Computed values

BiPSe$_4$ (space group Cmcm) by DFT-PBEsol => enthalpy of formation -0.1 eV per atom
B$_7$N$_6$Sb (space group I$\bar{4}$m2) by DFT-PBEsol => enthalpy of formation -0.8 eV per atom
HfTaSi$_2$ (space group Cmmm) by DFT-PBE => enthalpy of formation -0.3 eV per atom
ordered GaP$_{0.5}$As$_{0.5}$ (space group P3m1), P3m1 configuration, 17% heteroatomic pairs by DFT-PBEsol (remark: doubtful: it includes the strain energy of another functional's geometry) => enthalpy of formation -0.3 eV per atom
ScBN$_2$ (space group P$\bar{6}$m2) by DFT (r2SCAN) (remark: doubtful: it includes the strain energy of another functional's geometry) => enthalpy of formation 0.0 eV per atom
TiAl3C3 (space group P63/mmc) by optB88-vdW (remark: doubtful: it includes the strain energy of another functional's geometry) => enthalpy of formation -0.4 eV per atom
PbIn$_2$O$_4$ (space group Ama2) by DFT-PBEsol => enthalpy of formation -1.3 eV per atom
Bi$_3$Te$_2$Se (space group P$\bar{3}$m1) by MACE-MPA-0 (machine-learned potential) (remark: doubtful: it includes the strain energy of another functional's geometry) => enthalpy of formation -0.2 eV per atom
GeSSe (space group Pc) by DFT-PBE (remark: doubtful: it includes the strain energy of another functional's geometry) => enthalpy of formation -0.3 eV per atom
Rb$_2$CoF$_5$ (space group C2/m) by PBE+U => enthalpy of formation -2.7 eV per atom
Na$_2$PtSi$_2$ (space group P$\bar{3}$m1) by WC => enthalpy of formation 0.1 eV per atom
FeAs (iron arsenide) (space group P6$_3$/mmc) by PET-OMat-S (machine-learned potential) => enthalpy of formation -0.1 eV per atom; vs lab value: FeAs (westerveldite, Pnma): formation enthalpy -43.51 kJ/mol, or -0.2255 eV/atom (298.15 K)
CaPd$_2$ZrSn$_2$ (space group R3m) by RPBE (remark: doubtful: it includes the strain energy of another functional's geometry) => enthalpy of formation -0.6 eV per atom
TaMo$_3$S$_6$Se$_2$ (space group Imm2) by AM05 (remark: doubtful: it includes the strain energy of another functional's geometry) => enthalpy of formation -0.9 eV per atom
Cs$_2$AgYI$_6$ (space group P4/mmm) by PET-OMAD-S (machine-learned potential) => enthalpy of formation -1.3 eV per atom
Ru$_6$MoSi$_6$ (space group P6/mmm) by MACE-MPA-0 (machine-learned potential) => enthalpy of formation -0.2 eV per atom
B32 LiGa by DFT-PBEsol => enthalpy of formation -0.3 eV per atom; vs lab value: formation enthalpy -69 kJ/mol, or -0.36 eV per atom (by direct reaction calorimetry)
Cd$_5$SSe$_2$Te$_2$ (space group Imm2) by DFT (r2SCAN) => enthalpy of formation -0.7 eV per atom
Cu$_3$GeO$_4$ (space group Cm) by DFT (LDA) (remark: doubtful: it includes the strain energy of another functional's geometry) => enthalpy of formation -0.7 eV per atom
Ba2SrTi3O9 (space group Pm) by DFT-PBE => enthalpy of formation -3.1 eV per atom
Ag$_5$PdSn$_2$ (space group Pmm2) by SevenNet-l3i5 (machine-learned potential) => enthalpy of formation -0.1 eV per atom
Pb$_3$Mg$_2$S$_3$Se$_2$ (space group R3m) by DFT-PBE => enthalpy of formation -0.8 eV per atom
Si$_2$CGe (space group P3m1) by optB88-vdW (remark: doubtful: it includes the strain energy of another functional's geometry) => enthalpy of formation 0.3 eV per atom
Ag$_2$CaO$_2$ (space group C2/c) by MACE-MPA-0 (machine-learned potential) => enthalpy of formation -1.3 eV per atom
ZrAg$_5$ (space group F$\bar{4}$3m) by PET-OMat-S (machine-learned potential) => enthalpy of formation 0.1 eV per atom
TaMoS3Se (space group P3m1) by PBE+D3(BJ) => enthalpy of formation -1.0 eV per atom
Sc$_2$ZnSiO$_6$ (space group P2$_1$/c) by DFT-PBEsol => enthalpy of formation -2.9 eV per atom
ordered In$_{0.75}$Ga$_{0.25}$P (space group P$\bar{4}$3m) by DFT-PBE => enthalpy of formation -0.3 eV per atom
ZrNbSi$_2$ (space group Pmc2$_1$) by PET-OMat-S (machine-learned potential) => enthalpy of formation -0.7 eV per atom
Mo$_4$SSe$_5$Te$_2$ (space group P3m1), P3m1 configuration, 12% heteroatomic pairs by DFT-PBEsol (remark: doubtful: it includes the strain energy of another functional's geometry) => enthalpy of formation -0.6 eV per atom
NbZr$_2$GeO$_8$ (space group Pmm2) by SevenNet-0 (machine-learned potential) => enthalpy of formation -2.6 eV per atom
PdNi$_3$GeSi (space group P3m1) by DFT-PBEsol => enthalpy of formation -0.5 eV per atom